First-principles data

Crystal & Space group & Case & experiment & Functional & Result \\
\hline
NiMn2(BO3)2 & P2_12_12, orthorhombic & - & - & r²SCAN+U & FM stabilisation energy against the most favourable competing order -12 meV per magnetic atom \\
lithium strontium arsenide Li4SrAs2 & R-3m, rhombohedral & - & - & r2SCAN meta-GGA & theoretical density 3.28 g cm⁻³; decomposition energy (negative if stable) -12 meV/atom; cohesive energy 2.98 eV atom⁻¹ \\
ZnMnF6 & R-3 & - & saturation moment per atom 0.359 μB (LiSbF6 type, 4.2 K, magnetization vs 1/H) & GGA-PBE & max. atomic moment 2.38 μ_B; volume magnetization μ0M 0.34 T; FM stabilisation energy against the most favourable competing order 1 meV per magnetic atom \\
V6NiSb & Pm-3 & - & - & r2SCAN meta-GGA & max. atomic moment 0.54 μ_B; volume magnetization μ0M 0.41 T; abs(P(EF)) 4 %; FM stabilisation energy against the most favourable competing order 15 meV per magnetic atom \\
copper metaphosphate & Pbam, orthorhombic & - & - & r2SCAN meta-GGA & max. atomic moment 0.73 μ_B; volume magnetization μ0M 0.00 T; FM stabilisation energy against the most favourable competing order -13 meV per magnetic atom \\
cesium potassium gold fluoride Cs2KAuF6 & P4/m, tetragonal & - & - & r2SCAN meta-GGA & magnetic moment per atom 0.00 μB/atom \\
AcCuOS & P4/nmm, tetragonal & - & - & r²SCANh & calculated direct band gap 2.72 eV; theoretical density 7.73 g cm⁻³; decomposition energy (negative if stable) -35 meV/atom \\
barium uranate & P2_1/c, monoclinic & - & - & r2SCAN meta-GGA & mean atomic volume 16.6 Å3/atom \\
Na6MgSe3S & P63mc & gap: HSE06, wavelength: 589, thickness: 500 & - & an independent-particle absorption spectrum (r²SCAN+rVV10, shifted to HSE06's gap) & calculated offset of the absorption edge above Eg 0.11 eV; polarization anisotropy of the absorption onset 0.17 eV; abs. coeff. (589 nm) 0.00 per μm; theoretical maximum solar cell efficiency for a film 500 nm thick 2.6 %; index of refraction n for 589 nm light 2.05; birefringence Δn at 589 nm 0.015 \\
PbPtF6 & R-3 & - & PbPtF6 (BaGeF6 type, R-3m): density 7.98 g/cm³ (powder) & HSE06 hybrid DFT & calculated direct band gap 4.56 eV; theoretical density 7.80 g cm⁻³; decomposition energy (negative if stable) 20 meV/atom \\
barium chromium oxide BaCr2O4 & P2_1/m, monoclinic & - & - & r²SCAN+U & formation energy from the elements -2.61 eV atom⁻¹ \\
KFeBO4 & C2, monoclinic & - & - & r²SCAN+U & max. atomic moment 3.75 μ_B; volume magnetization μ0M 0.00 T; FM stabilisation energy against the most favourable competing order -27 meV per magnetic atom \\
GdOs4GeSi & Cmmm, orthorhombic & - & - & r2SCAN meta-GGA & mean atomic volume 16.0 Å3/atom \\
Mg(OH)2·H2O & P1 & - & - & r²SCAN+rVV10 & theoretical density 1.97 g cm⁻³; cohesive energy 4.03 eV atom⁻¹ \\
BiAuTe2 & Pnma & - & - & r²SCAN+rVV10 & bulk modulus B 23 GPa \\
TlBF4 & I41/amd & - & - & r²SCAN+rVV10 & formation energy from the elements -2.84 eV atom⁻¹ \\
Ca-Ni-Zn-Al compound CaNi3ZnAl & P2/m, monoclinic & - & - & r2SCAN meta-GGA & magnetic moment per atom 0.00 μB/atom \\
Li2AgGeO4 & P4/nmm, tetragonal & - & - & r2SCAN meta-GGA & calculated VBM–CBM gap 0.00 eV \\
cesium manganese chloride & R-3m, rhombohedral & - & volume 27.94 Å³/atom (diffraction) & GGA-PBE & mean atomic volume 28.9 Å3/atom \\
alpha-cobalt(II) iodide & - & - & - & r²SCAN+U+rVV10 & current spin polarization along the optimal direction 0.0 %; largest altermagnetic band splitting 0.00 eV; avg. altermagnetic splitting ΔE_avg 0.000 eV \\
cadmium metaarsenate & P-31m, trigonal & - & volume 10.91 Å³/atom (293 K, diffraction) & r2SCAN meta-GGA & mean atomic volume 11.1 Å3/atom \\
PbSiF6 & I-4 & - & - & GGA-PBE & mean atomic volume 15.5 Å3/atom \\
silver vanadium fluoride Ag3V2F14 & C2/m, monoclinic & - & - & r²SCAN+U & theoretical density 3.08 g cm⁻³; decomposition energy (negative if stable) 66 meV/atom; Fermi-level density of states 0.04 per eV per atom \\
YbZnPb & P63mc & - & - & r2SCAN meta-GGA & magnetic moment per atom 0.00 μB/atom \\
Hf-Au-Sn compound Hf2Au2Sn & P4_2/mnm, tetragonal & - & - & r2SCAN meta-GGA & modulus of rigidity (G) 39 GPa; modulus of elasticity in tension 106 GPa \\
NaLaFeN2 & I4mm & - & - & r2SCAN meta-GGA & max. atomic moment 2.85 μ_B; volume magnetization μ0M 0.00 T; abs(P(EF)) 0.0 %; FM stabilisation energy against the most favourable competing order -6 meV per magnetic atom \\
cobalt iron oxide CoFe3O6 & P-1, triclinic & - & - & r²SCAN+U & formation energy from the elements -1.52 eV atom⁻¹ \\
BeVSiO4 & Cmcm, orthorhombic & - & - & r²SCAN+U & magnetic moment per atom 0.00 μB/atom \\
thallium lanthanum copper oxide TlLaCu2O4 & P4/mmm, tetragonal & - & - & HSE06 hybrid DFT & calculated direct band gap 2.39 eV \\
hexagonal BaZrSe3 & P63/mmc & - & - & r2SCAN meta-GGA & magnetic moment per atom 0.00 μB/atom \\
Ta2CAs & P63/mmc & - & - & PBEsol, fully quasi-harmonic & full-QHA αV/3 at 300 K (PBEsol) 5.9 ×10⁻⁶ K⁻¹ \\
rubidium lead oxide Rb4PbO3 & Pbca, orthorhombic & - & - & r²SCAN+rVV10 & theoretical density 5.12 g cm⁻³; decomposition energy (negative if stable) -22 meV/atom; cohesive energy 3.23 eV atom⁻¹ \\